Calculated properties

Zn2BeTe3 (Imm2) by DSH -> computed VBM–CBM gap 3.02 eV
Fe3MoSi2 (P4/mmm), +0.8% strain applied along the [001] axis by r²SCAN -> mean strain normal to the load axis -0.229 %
C49 ZrSi2 by r2SCAN-L -> computed VBM–CBM gap 0.00 eV [measured: band gap 0 eV (metallic, no gap)]
GaRhIrTi (I-4m2) by PBEsol+DMFT -> largest paramagnetic-state d-shell local moment at long times 0.048 Bohr magnetons, maximum equal-time d-shell moment 1.510 Bohr magnetons, quasiparticle mass renormalisation 1.084
BiCd2YO6 (R3) by SevenNet-0 (machine-learned potential) -> atomic volume 14.5 Å^3/atom
In2AgSbS2 (I-4m2) by r²SCAN -> atomic volume 28.0 Å^3/atom
Co3ZrSi2 (P6/mmm) by HISS -> frequency of the lowest Γ-point optical mode (negative values denote imaginary frequencies) -59.07 1/cm
Rb2TeS2F4 (C2/m) by LDA (remark: doubtful: it includes the strain energy of another functional's geometry) -> ΔHf -1.81 eV atom⁻¹
NiFeHfSi2 (I-4m2), -2.4% strain applied along the [001] axis by AM05 -> frequency of the lowest Γ-point optical mode (negative values denote imaginary frequencies) 140.6 1/cm
Mg2CaN2 (P-3m1), -2.25% strain applied along the [0001] axis by DD-RSH-CAM -> computed VBM–CBM gap 3.67 eV [measured: unstrained Mg2CaN2 (P-3m1): band gap 3.25 eV (powder, optical reflectance)]
Bi2CeLi3 (P-3m1) by mTASK -> net magnetic moment μ 0.17 μ_B/atom
Cu2YLa (P4/mmm) by PBEsol -> computed VBM–CBM gap 0.00 eV